DFT results

* orthorhombic TaPt (Pmma): optB88-vdW mean atomic volume 16.5 Å3/atom
* IrCo3Ni (Imm2), +2% biaxial strain in the (010) plane: PBEsol mean atomic volume 11.3 Å3/atom
* monoclinic C5H5BrIN (P21/m): r2SCAN+D3(BJ)-ATM+SOC mean atomic volume 14.6 Å3/atom
* orthorhombic Co3Ge (Cmcm), spins ferromagnetic: r²SCAN (remark: doubtful: it relaxed to a cell whose proportions differ from the given one's by over 8%) mean atomic volume 11.3 Å3/atom
* orthorhombic HfZr3NbN5 (Imm2): PBEsol mean atomic volume 11.4 Å3/atom
* orthorhombic W2CoAg (Pmm2), at 6 GPa: MACE-MPA-0 (machine-learned potential) mean atomic volume 14.5 Å3/atom
* monoclinic HfNb2MoC4 (C2/m), +0.75% uniaxial strain along [001]: MS-PBEl mean atomic volume 11.3 Å3/atom
* tetragonal Hf2Cu2GeSiAs2 (P-4m2): PET-OMat-S (machine-learned potential) mean atomic volume 16.3 Å3/atom
* tetragonal Ta4AlPb (I422): r2SCAN+SOC mean atomic volume 18.6 Å3/atom
* tetragonal Ba2Sr2Zn (I4/mmm): AM05 mean atomic volume 40.6 Å3/atom
* monoclinic Be4CdSnS6 (P2/m): HSE12s (remark: doubtful: it relaxed to a cell whose proportions differ from the given one's by over 8%) mean atomic volume 16.2 Å3/atom
* anti-ThCr2Si2-type Dy2BiO2: PET-OMat-S (machine-learned potential) mean atomic volume 20.5 Å3/atom
* MgZn3S2Se2 (Pmm2): PET-MAD-S 1.6 (machine-learned potential) mean atomic volume 21.9 Å3/atom
* tetragonal MnFeZrGe2 (I-4m2), +1% biaxial strain in the (110) plane: PBEsol mean atomic volume 15.0 Å3/atom
* C16H11BrO (P1): r2SCAN+D3(BJ) mean atomic volume 10.2 Å3/atom
* spinel CoFe2O4 (Fd-3m), at 6 GPa: PET-OMat-S (machine-learned potential) mean atomic volume 10.8 Å3/atom
* MnTe2 (R-3m): r2SCAN+rVV10 mean atomic volume 26.7 Å3/atom; vs experiment: MnTe2 (Pa-3): volume = 27.89 Å³/atom (diffraction)
* tetragonal LuAgS2 (I41md): PBEsol mean atomic volume 20.3 Å3/atom
* C26H17F2NO4 (P-1), at 4 GPa: r2SCAN+D3(BJ) mean atomic volume 8.1 Å3/atom; vs experiment: C26H17F2NO4 (P-1) at ambient pressure: volume = 10.11 Å³/atom (173 K, diffraction)
* monoclinic Ni3Ag7 (C2/m): PBEsol mean atomic volume 14.7 Å3/atom
* orthorhombic Lu5TiZn6 (Immm): r²SCAN mean atomic volume 19.8 Å3/atom
* rhombohedral Ag3Cu3Sn2 (R3m): PBEsol mean atomic volume 16.1 Å3/atom
* rhombohedral Tl4MnSnF12 (R-3m), +1% biaxial strain in the (0001) plane: r²SCAN mean atomic volume 17.5 Å3/atom
* tetragonal TaCo2Al5 (I4/mmm), at 1.5 GPa: HISS+SOC mean atomic volume 13.2 Å3/atom
* NiRu3Co2 (Amm2): r²SCAN mean atomic volume 12.3 Å3/atom
* trigonal InGaAs2 (P3m1): PET-MAD-S 1.6 (machine-learned potential) mean atomic volume 25.7 Å3/atom
* PbS (Amm2): PET-OMAD-S (machine-learned potential) mean atomic volume 28.8 Å3/atom; vs experiment: PbS (Fm-3m): volume = 25.91 Å³/atom (150 K, diffraction)
* trigonal HfZrMoS6 (P-31c): rev-vdW-DF2 (remark: doubtful: the cells may be in different spin or electronic states, so their differences needn't come from the stated change) mean atomic volume 20.4 Å3/atom
* hexagonal Co7Pd (P-6m2), -0.5% biaxial strain in the (10-10) plane: PBEsol mean atomic volume 11.0 Å3/atom
* monoclinic MoSSe (Pm): GFN1-xTB (tight binding) (remark: doubtful: it relaxed to a cell whose proportions differ from the given one's by over 8%) mean atomic volume 19.0 Å3/atom
* monoclinic Cu2ZnGa2S5 (Cm), +1.2% biaxial strain in the (010) plane: r²SCAN mean atomic volume 19.1 Å3/atom
* monoclinic AlGaTe2 (Cm): r2SCAN+D3(BJ) mean atomic volume 30.9 Å3/atom